formula, symmetry, case, method, remark, electron work function [eV], lab value
Ag3ZnIn3, P63/mmc, "(0001) surface, 6.7 Å film", HSE06, -, 4.10, -
D024 Pt3Ti (0001) surface, -, film 4.5 angstroms in thickness, r2SCAN+D3(BJ)-ATM+SOC, -, 5.40, "Pt3Ti (Pm-3m): work function 5.02 eV (single crystal, (111) face, ultraviolet photoelectron spectroscopy)"
Sc4BBr3Cl2, C2/m, "(010) surface, 5.4 Å film", HSE06, -, 2.56, -
BaYBi, I4/mmm, "(100) surface, 9.8 Å film", r2SCAN, -, 2.94, -
Al2AgTi (110) surface, P4mm, film 10.5 angstroms in thickness, r2SCAN, -, 4.10, -
Ca2AgGaN, P21/m, "(001) surface, 22.1 Å film", r2SCAN, -, 2.46, -
SnFeRuZr (110) surface, F-43m, film 4.4 angstroms in thickness, r2SCAN, -, 3.84, -
TiTa3C4, -, "(11-20) slab, parent-cubic {110} orientation, thickness of about 8 Å, with replacement of the outermost tantalum by vanadium", PBEsol, -, 4.24, -
RuLiO3 (001) surface, P21/m, film 7.1 angstroms in thickness, r2SCAN+rVV10, -, 5.92, -
ZrTa5Mo6, Immm, "(001) surface, 6.8 Å film", HSE06, -, 4.85, -
VInCGe, R3m, "2D slab, thickness of 2 layers", rev-vdW-DF2, doubtful, 4.10, -
Pd3Ta (100) surface, P21/m, film 9.5 angstroms in thickness, LDA, -, 4.97, -
TaCoCuAl, P4mm, "(110) surface, 8.0 Å film", PBEsol, -, 4.50, -
Ni3Sr2 (110) surface, Cmce, film 6.7 angstroms in thickness, LDA, -, 2.18, -
CaAuZn3, -, "(100) film, about 8 Å thick", HSE06, -, 3.55, -
AuPdV (110) surface, I4mm, film 5.8 angstroms in thickness, LDA, -, 4.82, -
Ga3Co4Mg (11-20) surface, R-3m, film 8.1 angstroms in thickness, HISS, -, 4.33, -
Ta4AlSi, I422, "(100) surface, 9.3 Å film", r2SCAN, -, 3.74, -
CoTa5 (100) surface, C2/m, film 14.4 angstroms in thickness, PBEsol, -, 4.12, -
Al2Cu4Ni (11-20) surface, R3m, film 6.6 angstroms in thickness, HSE06, -, 4.33, -
AlAg8 (001) surface, I4/mmm, film 8.1 angstroms in thickness, PBEsol, -, 4.45, -
AlZn4Sc5 (101) surface, P4/mmm, film 13.0 angstroms in thickness, r2SCAN, -, 3.64, -
Al3IrLa (100) surface, I4mm, film 4.3 angstroms in thickness, HSE06, -, 3.02, -
Hf3PTe3 (010) surface, P21/m, film 7.6 angstroms in thickness, r2SCAN+SOC, -, 4.08, -